{"formula": "deuterium dissolved in a dilute Ir–Ru alloy (220 ppm Ru) at 530 °C", "xc": "LDA", "Em [eV]": 0.476, "binding energy to the trap [eV]": 0.0791, "log10 of the effective Sieverts' constant in mol m⁻³ Pa^−0.5": -4.66, "log₁₀ of the gas permeability in mol/(m·s·Pa^(1/2))": -14.53}
{"formula": "cubic perovskite rubidium magnesium chloride", "xc": "r2SCAN", "net spin moment [μB/atom]": 0.00}
{"formula": "YTaON2", "sg": "Ama2", "xc": "TASK", "calculated smallest vertical gap minus fundamental gap at the TASK level [eV]": 0.63}
{"formula": "NbRuP", "sg": "#62", "xc": "r2SCAN", "net spin moment [μB/atom]": 0.00}
{"formula": "gamma-SnF2", "sg": "P41212", "xc": "optB86b-vdW", "density [g/cm^3]": 4.87, "E_compound − E_competing phases [meV per atom]": -36, "expt.": "SnF2 (monoclinic, C2/c): density 4.875 g/cm³ (single crystal, 293 K, X-ray)"}
{"formula": "NaAlTi2GeO8", "sg": "Cm", "xc": "r2SCAN", "formation energy per atom [eV atom⁻¹]": -2.81}
{"formula": "CaAu₂", "sg": "#74", "xc": "r²SCAN+rVV10", "formation energy per atom [eV atom⁻¹]": -0.72}
{"formula": "Pb2TeO5", "sg": "C2/c", "case": "(100) surface", "xc": "r²SCAN+rVV10", "surface energy σ [J/m²]": 0.51}
{"formula": "orthorhombic lanthanum tantalate", "xc": "r2SCAN", "density [g/cm^3]": 7.76, "E_compound − E_competing phases [meV per atom]": 6}
{"formula": "magnesium gallium selenide (MgGa₂Se₄)", "sg": "#166", "xc": "HSE06+D3", "atomic volume [Å³/atom]": 23.1}
{"formula": "KWO₃", "sg": "#221", "xc": "r2SCAN", "atomic volume [Å³/atom]": 12.1}
{"formula": "NpGe₃", "sg": "#123", "case": "(111) surface", "xc": "RPBE", "hydrogen adsorption energy calculated with the RPBE functional [eV]": 0.24, "RPBE Ead(CO) [eV]": -0.69, "difference in adsorption energy (H minus CO) calculated with the RPBE functional [eV]": 0.94}
{"formula": "La₅Si₃", "sg": "#140", "xc": "PBE", "net spin moment [μB/atom]": 0.00}
{"formula": "CsCl-type IrAl", "case": "(110) surface", "xc": "r²SCAN+rVV10", "surface energy σ [J/m²]": 2.27}
{"formula": "RbAgH2", "sg": "I-42d", "xc": "r2SCAN", "atomic volume [Å³/atom]": 17.5}
{"formula": "NiAs-type IrSb", "xc": "r2SCAN", "density [g/cm^3]": 13.34, "E_compound − E_competing phases [meV per atom]": 95, "E_coh per atom [eV atom⁻¹]": 5.07, "electronic DOS g(EF) [per eV per atom]": 0.45}
{"formula": "PbThI₆", "sg": "#11", "case": "thallium substitutional on lead", "xc": "r²SCAN+rVV10", "room-temperature emission bandwidth [eV]": 0.50, "total Huang-Rhys (HR) factor of the defect centre": 64.9}
{"formula": "thallium(I) oxide (Tl₂O)", "sg": "#164", "xc": "r²SCAN+rVV10", "atomic volume [Å³/atom]": 22.8, "expt.": "Tl2O (R-3m): volume 22.51 Å³/atom (diffraction)"}
{"formula": "Ir2Si", "sg": "Pnma", "xc": "r2SCAN", "atomic volume [Å³/atom]": 13.4}
{"formula": "LaPtGe", "sg": "I41md", "xc": "r2SCAN", "density [g/cm^3]": 9.76, "E_compound − E_competing phases [meV per atom]": -68, "E_coh per atom [eV atom⁻¹]": 5.70, "electronic DOS g(EF) [per eV per atom]": 0.55}
{"formula": "TaVO5", "sg": "P4/nmm", "xc": "PBEsol", "density [g/cm^3]": 5.63}
{"formula": "NpOSe", "sg": "#129", "case": "face: (0 0 1)", "xc": "r²SCAN, with faces that PET-OMat relaxed and DFT didn't", "formation energy of a 5 nm nanoparticle (slabs relaxed with an MLIP only) [eV atom⁻¹]": -2.668}
{"formula": "K₃ScBr₆", "sg": "#146", "xc": "r²SCAN+rVV10", "calculated bandgap energy [eV]": 3.88}
{"formula": "PrGaO3", "sg": "Imma", "xc": "r2SCAN", "formation energy per atom [eV atom⁻¹]": -2.90}
{"formula": "Th₂Os₂I", "sg": "#187", "xc": "PBE", "net spin moment [μB/atom]": 0.00}
{"formula": "BaLa₂C₆", "sg": "#69", "xc": "r²SCAN+rVV10", "formation energy per atom [eV atom⁻¹]": -0.24}
{"formula": "Ba₂Rh₅B₄", "sg": "#69", "xc": "r2SCAN", "atomic volume [Å³/atom]": 15.1}
{"formula": "Be₃BN₃", "sg": "#173", "xc": "HSE06", "calculated direct band gap [eV]": 5.29}
{"formula": "Ba₂PtH", "sg": "#164", "xc": "r²SCAN+rVV10", "formation energy per atom [eV atom⁻¹]": -0.59}
{"formula": "Tl₂PdSe₂", "sg": "#65", "xc": "r²SCAN+rVV10", "atomic volume [Å³/atom]": 25.6}
{"formula": "aluminum vanadate (AlVO₄)", "sg": "#12", "xc": "r²SCAN+rVV10", "density [g/cm^3]": 3.73, "E_compound − E_competing phases [meV per atom]": -28, "E_coh per atom [eV atom⁻¹]": 6.24}
{"formula": "CsBa₂Au₅Sn", "sg": "#156", "case": "(0001) surface, different surface termination", "xc": "PBE", "surface energy σ [J/m²]": 0.34}